First-principles data

We ran PBE on rhombohedral germanium selenide and found that its bulk modulus is 35 GPa. Experiment gives GeSe (Pnma) a bulk modulus of 37.9 GPa.
When Pt3Ag intermetallic (Cmmm, No. 65) is calculated with r²SCAN, the density of states within about 0.2 eV of the Fermi level is 0.792 states/eV per atom.
When ordered Pb3P0.5As1.5 (R-3m, No. 166) (biaxial ε∥ = +1.5%, (0001) plane) is calculated with rev-vdW-DF2 (remark: doubtful: the k-mesh, or the interpolation on it, may be too coarse), the density of states at the Fermi level is 0.184 states/eV per atom.
We ran AM05 on hafnium titanium niobium nitride (Hf2TiNbN4) (Pmmm, No. 47) and found that its volume is 11 Å³/atom.
When zincite (zinc oxide) (-2% axial strain in the [1-100] direction) is calculated with PW91, the lowest optical phonon at the zone centre (negative if imaginary) is 100.3 cm⁻¹.
We ran PBE on zinc indium gallium oxide (Zn4InGaO7) (P63/mmc, No. 194) (biaxial ε∥ = -2.4%, (0001) plane) and found that its mean electron mass is 0.17 m_e.
We ran r2SCAN+rVV10 on cubic perovskite lanthanum cobaltite (at a pressure of 2.5 GPa) and found that its density of states within about 0.2 eV of the Fermi level is 0.816 states/eV per atom and its spin polarisation near the Fermi level is -80.86 %.
We ran PBE on barium zirconium lead oxide (Ba2ZrPbO6) (P4/mmm, No. 123) (+2% axial strain in the [001] direction) and found that its calculated band gap is 0.2 eV.
When Al2B2N3P (Cm, No. 8) is calculated with RPBE, the mean electron mass is 0.50 m_e.
We ran PBE on ordered Ge0.5Si2.5N4 (I-4, No. 82) (biaxial ε∥ = +2%, (110) plane) and found that its lattice constant c is 6.716 Å, its density is 3.730 g/cm³, its mean distance to the nearest neighbour is 1.770 Å, its shortest distance from Si to its first shell of neighbours is 1.743 Å, its longest distance from Si to its first shell of neighbours is 1.799 Å and its strain normal to the (110) plane is -1.094 %.
We ran PBEsol on Sn2GeSiO8 (C2) and found that its bulk modulus is 8 GPa.
When Zn3SSeTe (P3m1) (-1.5% biaxial strain in the (0001) plane, other dimensions held) is calculated with PBEsol, the energy relative to the unstrained cell is 5.357 meV/atom and the mean in-plane stress, positive in tension is -2.345 GPa.
We ran PET-MAD-S 1.6 (machine-learned potential) on thortveitite-type indium disilicate (+2% equibiaxial strain in (001), other strain components zero) and found that its energy relative to the unstrained cell is 10.52 meV/atom and its mean in-plane stress, positive in tension is 6.747 GPa.
We ran HSE06@PBE on a sheet of boron nitride and found that its calculated smallest direct gap is 6.107 eV.
We ran PW91 on tantalum tungsten silicide (TaW3Si8) (Immm, No. 71) (remark: doubtful: the average over energy may be far from the value at the Fermi level itself, and can even change the other way) and found that its density of states within about 0.4 eV of the Fermi level is 0.234 states/eV per atom.
When a sheet of InSb3Te6 is calculated with HSE06 (remark: doubtful), the electron affinity is 4.7 eV.